Calculated properties

- Ni2Pd2Cu [Cmcm]: r2SCAN meta-GGA computed bandgap energy 0.00 eV
- Ta2W3Mo2 (0001) surface [R-3m], 12.9-Å-thick slab: MS1 near-Fermi-level density of states (DOS, window half-width ≈ 0.2 eV) 0.826 states/eV per atom
- Fe4CoB2Si [Fmmm], P on the B site, site fraction 1/8: r2SCAN meta-GGA near-Fermi-level density of states (DOS, window half-width ≈ 0.4 eV) 0.691 states/eV per atom, spin polarization around the Fermi energy -54.47 %, total magnetization of the cell 39.65 Bohr magnetons, highest spin moment of any atom 2.430 Bohr magnetons
- In5Al3Sb8 [Pm], neutral missing Sb atom (site 8 of 8), supercell of 32 atoms: HSE06 hybrid DFT computed gap between the highest occupied and lowest unoccupied levels 0.000 eV
- Hf2ZrRh [P4/mmm], neutral antisite Hf on the Rh sublattice, supercell of 32 atoms: r2SCAN meta-GGA avg. 1NN radial relaxation around the defect (+ outward, − inward) 0.087 angstrom, maximum change in position of a host atom 0.104 angstrom
- Sc5S6 [C2/m]: GGA-PBEsol volume 18.3 Å^3/atom
- SiO2 [Pmma], F substituting for O (site 2 of 4), 1 in 24: GGA-PBEsol (remark: doubtful: the cell's symmetry or starting geometry may have kept it from a lower structure) highest spin moment of any atom 0.138 Bohr magnetons
- ZrCu2Ga [Fm-3m]: HSE06 hybrid DFT computed bandgap energy 0.00 eV
- CuAl2AsSe2 [I-4m2], Bi substituting for Se, 1 in 10: r2SCAN meta-GGA unit-cell edge length a 3.972 angstrom, c 17.15 angstrom, mean distance between the dopant and its 4 nearest neighbours 2.659 angstrom, relative change in volume per atom 2.357 %
- MgCd2CuO4 [Cmmm]: SOGGA (remark: doubtful: the cell and its end members may not have kept one structure) excess enthalpy over a mechanical mixture of Cmmm MgCd3O4 and Cmmm MgCu3O4 68.99 meV per atom
- ZrPt4Hg3Au [Fmm2]: GGA-PBEsol near-Fermi-level density of states (DOS, window half-width ≈ 0.4 eV) 0.604 states/eV per atom
- TiTaCr4 [F-43m], Nb substituting for Ti, 1 in 4: BEEF-vdW substitutional energy 0.24 eV
- Ag3PS4 [Pmn21], Mg substituting for P, 1 in 4: r2SCAN meta-GGA computed largest E_g near the Fermi energy 1.607 eV, computed gap between the highest occupied and lowest unoccupied levels 0.000 eV; vs lab value: undoped Ag3PS4 (Pmn21): band gap = 2.43 eV (powder, diffuse reflectance)
- V3P [I-4], neutral H at an interstitial site, supercell of 32 atoms: r²SCAN+D3(BJ)-ATM near-Fermi-level density of states (DOS, window half-width ≈ 0.4 eV) 0.747 states/eV per atom
- Pt2Pd5 [C2/m], neutral Pt vacancy, 28-atom cell: r²SCAN+SOC near-Fermi-level density of states (DOS, window half-width ≈ 0.4 eV) 1.516 states/eV per atom
- InGaPSb [P3m1]: DFT-LDA near-Fermi-level density of states (DOS, window half-width ≈ 0.4 eV) 0.192 states/eV per atom